Computed values

* Ba2GeS4 [Pnma, no. 62]: G₀W₀@r²SCAN, before the exciton computed fundamental gap from G0W0 without electron–hole interaction 4.06 eV
* CaSeO4 [P2/c, no. 13]: r²SCAN electronic part of the relative permittivity at the r²SCAN level 3.82
* Mn2HTeBr [I4mm, no. 107]: r²SCAN+rVV10 calculated density 4.91 g/cc, cohesive energy 3.13 eV/atom
* Co2Te3 [C2/m, no. 12]: r²SCAN+rVV10 G 26 GPa, elastic modulus (E) 69 GPa
* MnTiO4 [I41md]: r²SCAN G 120 GPa, elastic modulus (E) 309 GPa
* Hf3Ni3As4 [I-43d, no. 220]: r²SCAN+rVV10 calculated density 10.78 g/cc, signed distance to the hull of all other phases (positive above) -18 meV atom⁻¹, cohesive energy 5.60 eV/atom
* BaSiAs2S6 [C2, no. 5], no spin: r²SCAN calculated density 2.90 g/cc, cohesive energy 3.85 eV/atom
* NaRaP [P-62m, no. 189]: r²SCAN enthalpy of formation -0.9 eV/atom
* ordered In0.5Al0.5Te [R3m, no. 160]: r²SCAN+rVV10 G 15 GPa, elastic modulus (E) 38 GPa
* GeBN2Cl [P21]: r²SCAN+rVV10 computed Eg (direct) 4.17 eV
* HfMn3Rh4 [Im-3m, no. 229]: r²SCAN highest magnetic moment on any atom 3.94 μ_B, magnetization 1.34 T, absolute DOS spin polarization at EF 58 %, FM stabilisation energy against the most favourable competing order 62 meV per magnetic atom
* orthorhombic Pb3O4: r²SCAN+rVV10 magnetization M 0.0 μB per atom
* Hf3Nb5S4 [C2/m, no. 12]: r²SCAN enthalpy of formation -1.0 eV/atom
* Sc2MoO5 [P21/c, no. 14]: r²SCAN enthalpy of formation -3.2 eV/atom
* FeNi3 [I4/mmm, no. 139], (111) surface plane: r²SCAN electron work function 4.5 eV
* ε1-Cu3Ge [Pmmn, no. 59], (010) surface plane: r²SCAN electron work function 4.8 eV [experiment: Cu3Ge (ε1, orthorhombic, Pmmn): work function 4.47 eV (film, epitaxial on c-plane sapphire, average, calibrated against HOPG, KPFM)]
* Fe2CoRhAl4 [R-3m, no. 166]: PBEsol calculated density 6.69 g/cc, signed distance to the hull of all other phases (positive above) 20 meV atom⁻¹, electronic density of states at the Fermi level N(EF) 0.74 per eV per atom
* Al4Si4C7 [R-3m, no. 166]: derived from diffusion Monte Carlo on cohesion (with LDA's fixed nodes) and from the RPA on formation and cohesion (on r²SCAN's orbitals) RPA underestimate of E_coh 0.38 eV/atom
* CuNiHfO4 [Pc, no. 7]: r²SCAN+U enthalpy of formation -2.2 eV/atom
* Na2Pa2Ta2O11 [C2/c, no. 15]: r²SCANh computed Eg (direct) 4.41 eV, computed energy gap including spin-orbit interaction 4.11 eV, calculated density 7.28 g/cc, signed distance to the hull of all other phases (positive above) 77 meV atom⁻¹
* GeV3OS4 [P3]: r²SCAN+rVV10 computed band gap Eg 0.0 eV
* Na9Tl3NiCo7W6O32 [P1, no. 1]: r²SCAN+U incompressibility 54 GPa
* NiSc2O5 [C2/c, no. 15]: r²SCAN+U enthalpy of formation -2.6 eV/atom
* Mg2AsN3 [Cmc21, no. 36]: AFQMC on cohesion (with the RPA's size correction) AFQMC cohesive energy 4.14 eV/atom, correlation fraction of the cohesive energy (E_coh^corr/E_coh) 50 %
* BiCrO3 [R3c, no. 161]: r²SCAN+rVV10 computed band gap Eg 2.2 eV [experiment: BiCrO3 (monoclinic distorted perovskite, C2/c): band gap 1.4 eV (powder, soft X-ray emission and absorption)]
* CaMn3Ge [Pm, no. 6]: r²SCAN highest magnetic moment on any atom 3.98 μ_B, magnetization 0.00 T, absolute DOS spin polarization at EF 0.00 %, FM stabilisation energy against the most favourable competing order -194 meV per magnetic atom
* Cu3VO4 [I-42m, no. 121]: derived from VASP (r²SCAN) and from the RPA on formation and cohesion (on r²SCAN's orbitals) formation energy difference (RPA − DFT) 0.08 eV/atom
* Hf2TaC2N [P63/mmc, no. 194], (10-11) surface plane: r²SCAN surface energy γ 2.9 J m-2
* ZnCoFe4O8 [F-43m, no. 216]: r²SCAN+U enthalpy of formation -1.6 eV/atom
* Ti2Mo [P-3m1]: the learned potential PET-MAD, at its own relaxed structure and not DFT's MLIP-relaxed volume 16.50 A^3/atom, formation energy from a machine learning potential at its own optimized geometries -0.128 eV/atom, MLIP energy above competing phases (MLIP-relaxed structures) 8 meV atom⁻¹
* SrZr3CS5 [C2/m, no. 12]: r²SCAN magnetization M 0.0 μB per atom
* Ba5Sb3 [P63/mcm], (0001) surface: r²SCAN+rVV10 (remark: may be polar) surface energy γ 0.6 J m-2